TlSe-type KInS2 (space group I4/mcm, #140) by MACE-MPA-0 (machine-learned potential) => atomic volume 27 Å³ per atom; vs experiment: KInS2 (C2/c): volume = 27.91 Å³/atom (diffraction)
Pb2ZrSnO6 (space group Pmm2, #25) by r2SCAN => atomic volume 14 Å³ per atom
AgCu2Al (space group R3m, #160) by r2SCAN => atomic volume 14 Å³ per atom
NbZr3O8 (space group I4/mmm, #139), at a pressure of 1.5 GPa by PBE => atomic volume 11 Å³ per atom
antiperovskite Rb3AuO (space group Pm-3m) by SevenNet-0 (machine-learned potential) => atomic volume 35 Å³ per atom; vs experiment: volume = 33.29 Å³/atom (diffraction)
MnFeCo6 (space group P4/mmm, #123), biaxially strained by +1.6% in the (110) plane by PBEsol (remark: doubtful) => atomic volume 11 Å³ per atom
Rb3ScI6 (space group Fm-3m, #225) by PBE => atomic volume 52 Å³ per atom
AgCuHg (space group Imma) by PW91 => atomic volume 17 Å³ per atom
hcp Cr (space group P63/mmc, #194) by PBEsol => atomic volume 12 Å³ per atom; vs experiment: Cr (Im-3m): volume = 11.99 Å³/atom (diffraction)
beta-quartz SiO2 by PET-OMat-S (machine-learned potential) => atomic volume 14 Å³ per atom; vs experiment: volume = 13.23 Å³/atom (diffraction)
ordered AlSe0.5S0.5 (space group R3m, #160) by LDA => atomic volume 22 Å³ per atom
SrCaZrTiO6 (space group P-42c, #112), +1% [001] uniaxial strain by rigid-ion Morse (force field) => atomic volume 13 Å³ per atom
LiCa4GaAs4 (space group Cm, #8), +2.4% [001] uniaxial strain by PBE => atomic volume 25 Å³ per atom
VRuSi (space group F-43m, #216) by r2SCAN => atomic volume 15 Å³ per atom
TaAs (space group I41md, #109), biaxially strained by -2.25% in the (001) plane by SevenNet-0+D3(BJ) (machine-learned potential) => atomic volume 17 Å³ per atom
ZrTi3O8 (space group P1) by LDA => atomic volume 12 Å³ per atom